Within r2SCAN+D3(BJ), C₁₀H₆Se₂ (P1̄, No. 2) (under biaxial strain of +1% in the (001) plane) is found to have a V/N of 12 Å³ per atom. In experiments on unstrained C10H6Se2 (P-1), the volume is 12.25 Å³/atom (298 K, diffraction).

CuBeSe₂ (I4̄2d, No. 122) (uniaxial strain ∥ [110]: +0.5%) was studied in PBEsol, where its V/N equals 18 Å³ per atom.

NaCl-type zirconium monosulfide was studied in r²SCAN, where its V/N equals 18 Å³ per atom. In experiments on ZrS (P4/nmm), the volume is 19.88 Å³/atom (diffraction).

Within HSE06, Zn₅In₂S₈ (I4̄m2, No. 119) (uniaxial strain ∥ [110]: -0.8%) is found to have a V/N of 22 Å³ per atom.

Nb₂MoWS₁₀ (P4̄m2, No. 115) was studied in PBEsol, where its V/N equals 24 Å³ per atom.

Ta₈Ge (I4/mmm, No. 139) was studied in r2SCAN+SOC, where its V/N equals 18 Å³ per atom.

Within PET-OMAD-S (machine-learned potential), Sn₂MgO₃ (Pmn2₁, No. 31) (under biaxial strain of -1% in the (001) plane) is found to have a V/N of 18 Å³ per atom.

Within r²SCAN, Zr₃W₃Ir₂ (Pmm2, No. 25) is found to have a V/N of 17 Å³ per atom.

C₁₂H₁₂N₂Te₂ (P1̄, No. 2) (pressure: 1 GPa) was studied in LDA (remark: doubtful: the cell isn't fully relaxed), where its V/N equals 10 Å³ per atom. Experimentally, C12H12N2Te2 (P-1) at ambient pressure has a volume of 11.63 Å³/atom (93 K, diffraction).

tantalum digermanide (P4/nmm, No. 129) was studied in PET-OMat-S (machine-learned potential), where its V/N equals 17 Å³ per atom. Experiment gives TaGe2 (P6222) a volume of 15.79 Å³/atom (diffraction).

Within r²SCAN, permingeatite (Cu₃SbSe₄) (under biaxial strain of -1.5% in the (110) plane) is found to have a V/N of 22 Å³ per atom. As measured, unstrained Cu3SbSe4 (I-42m) has a volume of 22.59 Å³/atom (diffraction).

Within r2SCAN+rVV10, niobium nitride (I4₁md, No. 109) is found to have a V/N of 11 Å³ per atom. In experiments on NbN (Fm-3m), the volume is 10.50 Å³/atom (diffraction).

Within MACE-MPA-0 (machine-learned potential), CaZn3In (I4mm) (-1% biaxial strain in the (100) plane) is found to have a V/N of 21 Å³ per atom.

Within r²SCAN, Cr₈Ru (I4/mmm, No. 139) (under biaxial strain of -3% in the (001) plane) is found to have a V/N of 11 Å³ per atom.

Within HSE12, Co₂Ru₄Ni₆Cu₃ (C2/m, No. 12) (uniaxial strain ∥ [010]: -2.25%) (remark: doubtful) is found to have a V/N of 12 Å³ per atom.

InAl2N2Sb (P3m1) was studied in rev-vdW-DF2, where its V/N equals 18 Å³ per atom.

BeCu₂PbSe₄ (Aem2, No. 39) was studied in r²SCAN, where its V/N equals 22 Å³ per atom.

K₃Tl₂AuO₂Te (P4̄m2, No. 115) was studied in SevenNet-0 (machine-learned potential), where its V/N equals 30 Å³ per atom.

Within MACE-MPA-0 (machine-learned potential), CoPd₅ (C2/m, No. 12) is found to have a V/N of 15 Å³ per atom.

CuGeSiP₃ (P1, No. 1) (Cm ordering, 71% unlike pairs) was studied in r²SCAN, where its V/N equals 18 Å³ per atom.

Within PBEsol, ZrCd₂ (I4₁/amd, No. 141) (under biaxial strain of -1.5% in the (001) plane) is found to have a V/N of 20 Å³ per atom.

Within r2SCAN+SOC, Ag₇Al (Fm3̄m, No. 225) is found to have a V/N of 17 Å³ per atom.

Within r²SCAN, TiCo₆Si₅ (Cmmm, No. 65) (pressure: 1.5 GPa) (remark: doubtful) is found to have a V/N of 11 Å³ per atom.

Within r2SCAN+D3(BJ), AgSe₂O₅ (C2/c, No. 15) (under biaxial strain of -3% in the (001) plane) is found to have a V/N of 14 Å³ per atom.